First-principles data

According to r²SCAN, Al_{Mn}^{0} in tetragonal MnCu4ZnAl2 (P4/mmm) (32-atom simulation cell) has a density of states within about 0.4 eV of the Fermi energy of 0.300 states/eV per atom, a spin polarisation of the electronic states near the Fermi level of -21.94 %, a cell spin magnetic moment of 10.96 μ_B and a highest spin moment of any atom of 3.634 μ_B.

At the GGA-PBEsol level, tetragonal Ti2TaGe (P4/mmm) shows a calculated band gap of 0.00 eV.

According to GGA-PBEsol, Ti5In6 (Immm) has a Debye temperature from elastic constants of 293.0 K.

According to r2SCAN+rVV10, As_{S} (next to 1 Mn and 2 Ni) in a sheet of MnNiS4 (sublattice concentration 1/24) (remark: doubtful: it includes the strain energy of another functional's geometry) has a substitution energy of 1.05 eV.

According to mTASK, the monoclinic Li3SbNi2O6 (010) surface (C2/m) (slab thickness = 4.5 Å) has a magnetization M of 0.33 Bohr magnetons per atom.

According to EV93, trigonal CaZnO2 (P3121) has an electron effective mass m* of 0.42 m_0.

According to DD-r2SCANH, tetragonal CuAsO4 (I-4) has a calculated largest gap near EF of 3.134 eV and a calculated energy separation between the highest filled and lowest empty states of 2.588 eV.

At the r²SCAN level, Mo_{i}^{0} in cubic MoPd12 (Im-3) (26-atom simulation cell) shows a maximum host-atom displacement Δr_max of 0.371 angstrom.

According to HSE, As substituting for Ag in AgAlTe2 (I-42d) (1 in 8) has a calculated largest gap near EF of 1.598 eV and a calculated energy separation between the highest filled and lowest empty states of 1.598 eV. When undoped AgAlTe2 (I-42d) is measured, the band gap is 2.35 eV.

At the r²SCAN level, hexagonal MgPd3Au3 (P63/m) shows a lattice parameter along the a axis of 7.468 angstrom, a unit cell dimension c of 4.715 angstrom, a volumetric mass density of 13.63 g/cm^3, an average nearest-neighbor distance ⟨dNN⟩ of 2.771 angstrom and a minimum interatomic distance of 2.770 angstrom.

According to r²SCAN, tetragonal WCu4Al3 (P4/mmm) has a density of states within about 0.2 eV of the Fermi energy of 0.216 states/eV per atom.

According to r²SCAN, orthorhombic CoCuAl12 (Cmmm) has a volumetric mass density of 3.571 g/cm^3, an average nearest-neighbor distance ⟨dNN⟩ of 2.668 angstrom, a lattice parameter along the a axis of 3.951 angstrom, a b-axis lattice constant of 26.68 angstrom, a unit cell dimension c of 3.936 angstrom and an average distance from Cu to its 12 nearest neighbors of 2.603 angstrom.